Mg2Ag6Ga3 in P-1, (-111) surface | r²SCAN | E_vac − EF: 4.14 eV
orthorhombic copper zinc silicon sulfide (010) | the study of adsorption in HSE06+D4 (starting from r2SCAN's structures) | E_ads(H) from HSE06+D4: 1.50 eV
BiGa32Al15O72 in P3, #143 | HSE06 | calculated band-gap energy: 3.51 eV
tin sesquioxide in R-3, #148 | DD-r2SCANH with spin-orbit coupling | calculated band-gap energy: 3.94 eV
YCoOs in Imma | r²SCAN | average volume per atom: 16.9 Å3/atom
Ga4SnSb2Se in I-42m, #121 | r²SCAN | average volume per atom: 27.9 Å3/atom
GaMoO2 in P2/c, #13 | r2SCAN+rVV10 | maximum magnetic moment on an individual atom: 0.39 Bohr magnetons | μ0M: 0.00 T | magnitude of the spin polarisation of the Fermi-level density of states: 0.00 %
Be2Si2AsP3 in C2 | r²SCAN | optical dielectric constant calculated with r2SCAN: 8.93
PrMnO4 in I4_1/amd, #141 | r2SCAN+rVV10 | electron effective mass m*: 5.79 m_e
Ba2LuBiO6 in R-3, #148 | HSE06 | calculated lowest direct bandgap: 3.63 eV
sodium cyanate in R3m, #160 | r²SCAN | formation enthalpy: -1.05 eV atom⁻¹ [observed: formation enthalpy = -405 kJ/mol (298.15 K, critically evaluated thermochemical data)]
ThTiO4 in I4_1/a, #88 | the study of doping limits (r2SCAN+rVV10, against HSE06's band edges) | p-type doping limit relative to the valence band maximum: 1.35 eV | E_CBM − E_pin for n-type doping: 0.72 eV
CsNi(SCN)3 in P21/c | r2SCAN+rVV10 | maximum magnetic moment on an individual atom: 1.56 Bohr magnetons | μ0M: 0.00 T | min(E_non-FM) − EFM: -1 meV per magnetic atom
Fe5Co4Ge in R-3m | r²SCAN | mass density: 8.52 g/cm^3 | formation energy with respect to competing phases: 8 meV/atom | atomization energy per atom: 4.79 eV atom⁻¹ | total DOS at the Fermi energy: 0.24 per eV per atom
Si2BAs in R3m, #160 | r2SCAN+rVV10 | net magnetization: 0.00 μB/atom
Y5ScN6 (131) in C2/m, #12, atoms: as cut | r2SCAN+rVV10 | ionisation energy I at the semilocal level: 3.69 eV | semilocal EA: 3.19 eV